First-principles data

| crystal | symmetry | theory | remark | mean atomic volume [Å3/atom] | measured |
|---|---|---|---|---|---|
| TaNSe | P4/nmm | PET-OMat-S (machine-learned potential) | - | 14.2 | - |
| S-phase Al$_2$CuMg | - | PBEsol | - | 16.2 | volume 16.55 Å³/atom (diffraction) |
| BaTeS$_2$ | P-42$_1$m | PBEsol | - | 25.5 | - |
| LaYNb$_2$O$_8$ (lanthanum yttrium niobium oxide) | C2 | PBE | - | 13.5 | - |
| In$_2$Ga$_6$As$_6$BiP | Imm2 | PBEsol | - | 24.7 | - |
| Ce$_2$IrFeSi$_2$ (cerium iridium iron silicide) | P-4m2 | PBEsol | - | 18.4 | - |
| ZrTaVSi6 | P2 | MACE-MPA-0 (machine-learned potential) | - | 14.5 | - |
| PbCaRu$_2$O$_6$ (lead calcium ruthenium oxide) | I-42m | MACE-MPA-0 (machine-learned potential) | - | 12.3 | - |
| 2H-ZnSe | - | PBE | - | 23.6 | volume 22.39 Å³/atom (diffraction) |
| HfTiO$_4$ (hafnium titanium oxide) | Pmn2$_1$ | PBEsol | - | 18.6 | - |
| MgO (magnesium oxide) | - | PBEsol | - | 9.3 | volume 9.31 Å³/atom (296 K, diffraction) |
| intermetallic Li$_2$PdIn | F-43m | CHGNet 0.3.0 (machine-learned potential) | - | 16.6 | - |
| Co$_2$Cr$_3$FeO$_8$ (cobalt chromium iron oxide) | R-3m | PBE | not the ground state | 10.3 | - |
| In$_2$Ga$_2$AlAs$_5$ (indium gallium aluminum arsenide) | Cm | PET-OMat-S (machine-learned potential) | - | 25.9 | - |
| Si$_3$CGe$_2$ | I-4m2 | PBEsol | - | 17.6 | - |
| SnSiGe$_2$ | P-4m2 | GFN1-xTB (tight binding) | - | 25.2 | - |
| In2GaAl3Sb5As | Cm | PBEsol | - | 29.8 | - |
| Be3LaYAs4 | P-6m2 | PBE | - | 23.2 | - |
| Co | Fm-3m | PBE | - | 10.9 | volume 11.13 Å³/atom (291 K, diffraction) |
| MoAl5 | P6322 | PBE | - | 15.5 | volume 15.43 Å³/atom (diffraction) |
| Mg5ZnO6 | C2/m | SevenNet-l3i5 (machine-learned potential) | - | 9.7 | - |
| AlGaAs$_2$ (aluminum gallium arsenide) | P3m1 | r2SCAN | - | 22.8 | - |
| intermetallic Al$_2$Cu | P-3m1 | PET-OMat-S (machine-learned potential) | - | 14.7 | Al2Cu (I4/mcm): volume 14.96 Å³/atom (diffraction) |
| BaNi2As2 | C2/m | PET-OMat-S (machine-learned potential) | - | 20.4 | - |